| Compound | Symmetry | Case | measured | Theory | Calculated bandgap energy [eV] |
|---|---|---|---|---|---|
| orthorhombic MgZnLa2In2 | Cmme | - | - | DFT-HSE06 | 0.0 |
| hexagonal CaMg6La | P-6m2 | - | - | DFT-PBEsol | 0.0 |
| monoclinic Ni2Co3RuSi4 | P2/m | - | - | WC | 0.0 |
| AlB2-type CrB2 | P6/mmm | - | band gap 0 eV (a metal, no gap) | HSEsol | 0.0 |
| orthorhombic GeSe2 | Fdd2 | +5.4% shear deformation between [100] and [010] | unstrained GeSe2 (amorphous, glass): optical gap 2.24 eV (approximate) | DFT-HSE06 | 2.5 |
| tetragonal Cd3PtAu2 | P4/mmm | - | - | HSE03 | 0.0 |
| monoclinic C4H4I2HgN2 | C2/c | using the C4H4Br2HgN2 cell parameters | - | DD-PBE0 | 2.3 |
| hexagonal SrAg2Ga3 | P6/mmm | - | - | DFT-HSE06 | 0.0 |
| wurtzite CdTe | P63mc | +0.8% (10-10) biaxial strain | CdTe (wurtzite, P63mc): band gap 1.53 eV (nanostructure, micro-photoluminescence) | B3LYP | 1.6 |
| cubic NpB12 | Fm-3m | - | - | DFT-HSE06 | 0.0 |
| monoclinic Y5Ga4 | C2/m | - | - | rSCAN | 0.0 |
| monoclinic C7H6As2 | P21 | using the C7H6P2 cell parameters | - | DFT (LDA) | 1.9 |
| Sb2Sc2Se3Te3 | R3m | -1.5% biaxial strain in the (0001) plane | - | r2SCANh | 0.9 |
| hexagonal Ti3Co2Au3 | P-62m | P = 8 GPa | - | rMS-RPBEl | 0.0 |
| hcp Ru | - | +3.38% shear deformation between [1-100] and [0001] | unstrained Ru (hexagonal, P63/mmc): band gap 0 eV (a metal, no gap) | DFT-PBEsol | 0.0 |
| orthorhombic BaCu2SiSe4 | I222 | ε = +1.6% along [100], all other strain components zero | unstrained BaCu2SiSe4 (trigonal): band gap 2.62 eV (single crystal) | GLLB-SC | 2.4 |